Computed values

Task: estimate the PBEsol result for monoclinic Ti3Ni15Ru5P6 in No. 8.
Answer: V/N 11.9 Å³ per atom

Task: estimate the PBE result for BaAg in Cmcm.
Answer: V/N 37.0 Å³ per atom
When BaAg (Pnma) is measured, the volume is 35.86 Å³/atom (diffraction).

Task: estimate the r2SCAN+rVV10 result for hexagonal Rb2Te2 in No. 189.
Answer: V/N 46.6 Å³ per atom

Task: estimate the r2SCAN result for tetragonal LaRhP in No. 109.
Answer: V/N 20.5 Å³ per atom

Q: What does PBEsol give for Zr4Ni4TlPb3 in P-43m?
A: The V/N is 19.4 Å³ per atom.

Task: estimate the r2SCAN result for hexagonal Cs3LiO in No. 193.
Answer: V/N 60.2 Å³ per atom

Task: estimate the r2SCAN+D4 result for monoclinic GeWO4 in No. 9.
Answer: V/N 12.9 Å³ per atom

Task: estimate the r2SCAN+rVV10 result for AgBi2O2I3 in I4/mmm.
Answer: V/N 25.6 Å³ per atom

Task: estimate the r2SCAN result for AlBr3 in C2/m.
Answer: V/N 28.6 Å³ per atom
In experiments on AlBr3 (P21/c), the volume is 33.86 Å³/atom (diffraction).

Task: estimate the r2SCAN+rVV10 result for trigonal Cs2NiP in No. 164.
Answer: V/N 32.9 Å³ per atom

Task: estimate the r2SCAN result for tetragonal AgInSiSe4 in No. 82.
Answer: V/N 27.6 Å³ per atom

Task: estimate the PBEsol result for orthorhombic PdAsS in No. 29.
Answer: V/N 17.3 Å³ per atom
In the lab, PdAsS (P213) shows a volume of 17.56 Å³/atom (diffraction).

Q: What does r2SCAN give for trigonal TiNb2 in No. 164 (non-spin-polarized)?
A: The V/N is 17.7 Å³ per atom.

Task: estimate the r2SCAN+D4 result for orthorhombic GaPH2Cl2 in No. 44.
Answer: V/N 19.8 Å³ per atom

Task: estimate the r2SCAN result for tetragonal Mn2FeH2 in No. 139.
Answer: V/N 9.0 Å³ per atom

Task: estimate the r2SCAN+rVV10 result for monoclinic indium(III) telluride in No. 9.
Answer: V/N 35.9 Å³ per atom
Experimentally, In2Te3 (F-43m) has a volume of 35.18 Å³/atom (diffraction).